zinc gallium telluride in I-4, on the lattice of CdGa2Te4 by PBE → direction-averaged hole mass m_h (harmonic mean) 0.246 m₀
B2PSb in R3m by BLYP → direction-averaged hole mass m_h (harmonic mean) 0.259 m₀
manganese platinum selenide (MnPtSe2) in P-3m1 by SevenNet-l3i5 (machine-learned potential) → highest Γ-point phonon frequency of the simulation cell 178.0 cm^-1
Zr4CN3 in Pm-3m, at 7.5 GPa by PBEsol → incompressibility 294 GPa
ScHfCo2 in Pm-3m by LDA (VWN) → N(E) within ~0.4 eV of E_F 0.839 states/eV per atom, maximum local spin moment 0.000 μB
Pb2TiHfO6 in Amm2 by MACE-MPA-0 (machine-learned potential) → lowest Γ-point phonon frequency excluding acoustic modes (imaginary reported as negative) -66.14 cm^-1
Cd2SSe in P3m1, -0.75% uniaxial strain along [0001] by Stillinger-Weber (force field) → lowest Γ-point phonon frequency excluding acoustic modes (imaginary reported as negative) 85.07 cm^-1
TiSSe in P2_1/m by r2SCAN (remark: doubtful: it includes the strain energy of another functional's geometry) → ΔH_f -1.4 eV per atom
WGeSi in C2/m, +2.4% biaxial strain in the (010) plane, other dimensions held by PET-OMAD-S (machine-learned potential) → strain energy per atom 23.72 meV/atom, mean in-plane stress (negative in compression) 10.56 GPa
PtCu3 in Pm-3m by LDA → ΔH_f -0.1 eV per atom [lab value: formation enthalpy -43.2 kJ/mol]
indium nickel bismuth antimonide (InNi2BiSb2) in R3m, on the lattice of InAu2BiSb2 by PBE (remark: doubtful) → N(E) within ~0.2 eV of E_F 0.575 states/eV per atom
gallium bismuth telluride (GaBiTe4) in P2/m by LDA → N(E) within ~0.4 eV of E_F 0.464 states/eV per atom
TlSe-type TlInS2 in I4/mcm by WC → ΔH_f -0.6 eV per atom
PbAs2Sb2O9 in I4/mmm, at 10 GPa by PBE → crystallographic density D_x 7.349 g/cm³, average nearest-neighbor distance ⟨d_NN⟩ 2.017 Å, d_min(O–first shell) 1.886 Å, longest O bond length in the first coordination shell 2.067 Å, ΔV/V_0 -21.96 %
SnSi5Ge6 in C2, -1% biaxial strain in the (010) plane by PBEsol → longest Si bond length in the first coordination shell 2.425 Å, (010) out-of-plane strain 0.782 %
lithium tantalum niobium oxide (Li2TaNbO6) in R3, at 3 GPa by PBEsol → calculated minimum vertical band gap 4.123 eV
SiO2 in P6222, +2% biaxial strain in the (10-10) plane by r2SCAN (remark: doubtful) → direction-averaged hole mass m_h (harmonic mean) 2.705 m₀
zirconium(IV) silicate in F-43m, -0.5% biaxial strain in the (110) plane by PBEsol → mean atomic volume 23 Å³ per atom [lab value: unstrained ZrSiO4 (I41/amd): volume 10.94 Å³/atom (diffraction)]
sodium molybdenum tungsten oxide (Na4MoWO8) in F-43m, +1.2% uniaxial strain along [110] by optB88-vdW → calculated electronic band gap 4.5 eV
YZn5 in P6/mmm by LDA (VWN) → calculated electronic band gap 0.0 eV
cobalt tin phosphide (Co4SnP) in P-6m2 by PBE → N(E) within ~0.2 eV of E_F 1.022 states/eV per atom, DOS spin polarization near E_F -13.39 %, maximum local spin moment 0.598 μB
SnTiSSe3 in P3m1 by LDA (remark: doubtful: it includes the strain energy of another functional's geometry) → ΔH_f -0.8 eV per atom
TiNbC in P3m1, -1.5% biaxial strain in the (0001) plane by PBE → mean atomic volume 13 Å³ per atom
KPtS6I in P312 by PBEsol → N(E) within ~0.2 eV of E_F 1.057 states/eV per atom